GGA-PBE run on V₄Ni₃P₈ in #115 finished: ΔEf = -0.5 eV atom⁻¹
GGA-PBE run on CuInS₂ in #156 finished: ΔEf = -0.4 eV atom⁻¹ [measured: CuInS2 (I-42d): formation enthalpy -221.7 kJ/mol]
MACE-MPA-0 (machine-learned potential) run on Nb₂S₅ in #139 finished: ΔEf = -0.4 eV atom⁻¹
GGA-PBE run on Cd₂BiCl in #160 finished: ΔEf = -0.3 eV atom⁻¹
GGA-PBEsol run on PrCrS₃ in #221 finished: ΔEf = -1.1 eV atom⁻¹
GGA-PBE run on InPtAgGa in #216 finished: ΔEf = -0.1 eV atom⁻¹
rVV10 run on GaB3N2As2 in Pmm2 finished: ΔEf = 0.2 eV atom⁻¹
rev-vdW-DF2 run on CdZn5STe5 in P3m1 (remark: doubtful: it includes the strain energy of another functional's geometry) finished: ΔEf = -0.4 eV atom⁻¹
GGA-PBEsol run on Fe₂CoNi in #123 (remark: doubtful: it includes the strain energy of another functional's geometry) finished: ΔEf = 0.1 eV atom⁻¹
TPSS run on Nb₂WMoO₈ in #35 (remark: doubtful: it includes the strain energy of another functional's geometry) finished: ΔEf = -2.1 eV atom⁻¹
GGA-PBE run on PtPdNi₂ in #99 finished: ΔEf = 0.0 eV atom⁻¹
PET-MAD-S 1.6 (machine-learned potential) run on HfTi₃Si₂Ge₂ in #6 finished: ΔEf = -0.7 eV atom⁻¹
MACE-MPA-0 (machine-learned potential) run on WMoS₃Se in #156 (remark: doubtful: it includes the strain energy of another functional's geometry) finished: ΔEf = -0.7 eV atom⁻¹
rSCAN run on Sn₂CuO₃ in #35 (remark: doubtful: it includes the strain energy of another functional's geometry) finished: ΔEf = -1.1 eV atom⁻¹
r2SCAN meta-GGA run on W₃Re in #123 finished: ΔEf = 0.0 eV atom⁻¹
rev-vdW-DF2 run on NbSTe in #186 (remark: doubtful: it includes the strain energy of another functional's geometry) finished: ΔEf = -0.8 eV atom⁻¹